First-principles data

crystal & space group & system & method & result & measured \\
\hline
F$_{6}$FeNi & P4/m, tetragonal & - & r2SCAN+U & largest atomic moment 4.01 μB; magnetisation 0.00 T; lead of parallel spins over the best other order -61 meV per magnetic atom & - \\
LiOs$_{2}$P$_{2}$ & I4/mmm, tetragonal & - & r²SCAN & energy above competing phases 50 meV/atom; states at Fermi level 0.55 per eV per atom & - \\
Fe2O(PO4) & C2/c & transition: Néel & r2SCAN+U fit to orders & Curie-Weiss temperature by the fit to orders 138 K & - \\
LaNa$_{3}$O$_{3}$ & P$\bar{3}$1m, trigonal & - & r²SCAN & formation energy -2.10 eV/atom & - \\
Ga$_{2}$O$_{6}$Ti$_{7}$ & C2/m, monoclinic & - & r2SCAN+rVV10 & calculated band gap 0.00 eV & - \\
Ag$_{2}$Cs$_{2}$PtRb$_{2}$ & I2$_{1}$2$_{1}$2$_{1}$, orthorhombic & - & r²SCAN & calculated least direct gap 1.28 eV & - \\
Mg(ClO$_{4}$)$_{2}$·6H$_{2}$O & Pmn2$_{1}$, orthorhombic & - & r2SCAN+D3 & formation energy -0.91 eV/atom & formation enthalpy = -2440 kJ/mol for Mg(ClO4)2(H2O)6, or -0.872 eV/atom (298 K) \\
Ni$_{7}$P$_{10}$Si$_{2}$ & C2/m, monoclinic & - & GGA-PBE & volume 13.6 Å³/atom & - \\
Y6Co6Ni16Zn & Fm-3m & - & r²SCAN & volume 14.1 Å³/atom & - \\
lithium cobalt vanadium oxide & Imma, orthorhombic & element: Li & r²SCAN & energy above rivals once emptied of Li 56 meV per atom & - \\
SrSnN2 & R-3m & - & r²SCAN & density 6.74 g/cm³; energy above competing phases 81 meV/atom; cohesive energy 4.07 eV/atom & - \\
Ba$_{7}$Ga$_{2}$Sb$_{6}$ & R3, rhombohedral & - & r²SCAN & formation energy -1.15 eV/atom & - \\
CsRbCN2 & P-3m1 & - & HSE & calculated least direct gap 3.47 eV & - \\
Ag$_{3}$Au$_{5}$S$_{4}$ & P$\bar{1}$, triclinic & - & r2SCAN+rVV10 & Debye mean of the sound speeds 1.00 km/s; highest sound speed in any direction 2.61 km/s; lowest sound speed in any direction 0.60 km/s; acoustic impedance of a polycrystal 19.7 MRayl; least lattice thermal conductivity at 300 K by Cahill's model 0.28 W/(m K) & - \\
BiHgRb & P4/nmm, tetragonal & - & r²SCAN & density 7.33 g/cm³; energy above competing phases 29 meV/atom; cohesive energy 1.49 eV/atom; states at Fermi level 0.41 per eV per atom & - \\
rubidium hexafluorohafnate(IV) & I4/m, tetragonal & - & HSE & formation energy -3.54 eV/atom & - \\
MoO$_{8}$V$_{2}$ & P2$_{1}$/m, monoclinic & - & r2SCAN+rVV10 & shear modulus 45 GPa; Young's modulus 116 GPa & - \\
iron(II) diphosphate & C2/c, monoclinic & - & r2SCAN+U & density 2.49 g/cm³; energy above competing phases 74 meV/atom & - \\
Mn$_{4}$O$_{9}$Ta$_{2}$ & Cc, monoclinic & - & r²SCAN & largest atomic moment 4.09 μB; magnetisation 0.00 T; lead of parallel spins over the best other order -53 meV per magnetic atom & Mn4O9Ta2 (trigonal corundum-derived, P-3c1): ordered moment = 4.8 μB (for Mn, 1 K, powder neutron diffraction) \\
I$_{4}$Te$_{4}$Zr$_{3}$ & P3m1, trigonal & - & r2SCAN+D4 & density 5.45 g/cm³; energy above competing phases 104 meV/atom & - \\
AsNaPt & P4/nmm, tetragonal & - & r²SCAN & formation energy -0.43 eV/atom & - \\
AgBi$_{5}$Ca$_{5}$Mn$_{2}$ & C2, monoclinic & - & r2SCAN+rVV10 & volume 29.6 Å³/atom & - \\
MnSiF6 & R-3 & - & r2SCAN+U & volume 11.9 Å³/atom & - \\
Al$_{3}$CrO$_{6}$ & R$\bar{3}$, rhombohedral & - & GGA-PBE & formation energy -2.71 eV/atom & - \\